Simulation summary

- RbK₅P₂ (P3m1): HISS calculated band gap Eg 1.00 eV
- MoAl(001) (Fd-3m), 4.6 Å thick film: DFT-HSE06 calculated band gap Eg 0.00 eV
- aluminum thiophosphate (AlPS₄) (C2/m): HSE06+D3 calculated band gap Eg 3.17 eV
- Cd₂HgTe₃ (Cc): DFT-r2SCAN calculated band gap Eg 0.58 eV
- ScPdAu4, (010) film, about 9 Å thick (on the ordered crystal's own axes), with Zn for the outermost Au: DFT-HSE06 calculated band gap Eg 0.00 eV
- SrLaAuGe(110) (F-43m), 7.9 Å thick film: WC calculated band gap Eg 0.00 eV
- HfZr₃N₄ (P4/mmm): DFT-HSE06 calculated band gap Eg 0.00 eV
- Mn₃Ga₂Al₂, (100) film, ~8 Å thick, indexed on the ordered crystal's axes: HISS calculated band gap Eg 0.00 eV
- BiSb3SeTe5 (Cm): r2SCAN+D3(BJ) calculated band gap Eg 0.32 eV
- CaY₂O₂ (I4/mmm): DFT-r2SCAN calculated band gap Eg 0.00 eV
- GaAlN₂, (010) film, ~8 Å thick: DFT-HSE06 calculated band gap Eg 2.91 eV
- Fe₂PtNi (I4/mmm): PBEsol+SOC calculated band gap Eg 0.00 eV
- cubic Rb₃Bi(110) (Fm-3m), 15.8 Å thick film: DFT-HSE06 calculated band gap Eg 0.29 eV
- V3W2Mo3 (Immm): HISS calculated band gap Eg 0.00 eV
- YTaN₂O(010) (Pmc2₁), 12.2 Å thick film: AM05 calculated band gap Eg 2.08 eV; vs observed: bulk YTaN2O (alloy, Pnma): band gap = 2.1 eV (diffuse reflectance)
- ZrSnSe4 (Cmc21), sheet, 2 layers: GW (G0W0@r2SCAN) calculated band gap Eg 1.56 eV